Simulation summary

Task: estimate the r²SCAN result for YRe2Si2C in P4/mmm.
Answer: average volume per atom 15 A^3/atom

Task: estimate the r2SCAN+rVV10 result for Cu2AlBS4 in I-42m.
Answer: average volume per atom 16 A^3/atom

Q: What does r²SCAN give for GdLuGa2Al4 in P4/mmm, no. 123?
A: The average volume per atom is 19 A^3/atom.

Q: What does r²SCAN give for Cs3Ag2AuSb2 in C2/m, no. 12?
A: The average volume per atom is 38 A^3/atom.

Q: What does r²SCAN give for MnFe3Ge2O8 in R3m, no. 160?
A: The average volume per atom is 11 A^3/atom.

In the lab, K2Ni3S4 (Fddd) shows a volume of 20.80 Å³/atom (diffraction).
Task: estimate the r2SCAN+rVV10 result for K2Ni3S4 in Fddd.
Answer: average volume per atom 20 A^3/atom

Task: estimate the r2SCANh result for Li2SiF6 in P312.
Answer: average volume per atom 10 A^3/atom

Task: estimate the r²SCAN result for LaNiP in P6_3/mmc, no. 194.
Answer: average volume per atom 19 A^3/atom

As measured, Na2[B(OH)4]Cl (P4/nmm) has a volume of 10.64 Å³/atom (diffraction).
Task: estimate the r2SCAN+rVV10 result for Na2[B(OH)4]Cl in P4/nmm.
Answer: average volume per atom 10 A^3/atom

Measurements on ScCo2 (Fd-3m) find a volume of 13.63 Å³/atom (diffraction).
Task: estimate the PBE result for ScCo2 in P63/mmc.
Answer: average volume per atom 14 A^3/atom

Experimentally, Cs2Co3S4 (Ibam) has a volume of 24.73 Å³/atom (diffraction).
Task: estimate the r²SCAN result for Cs2Co3S4 in Ibam, no. 72.
Answer: average volume per atom 25 A^3/atom

Task: estimate the r²SCAN result for NiOs5P in P4/mmm, no. 123.
Answer: average volume per atom 14 A^3/atom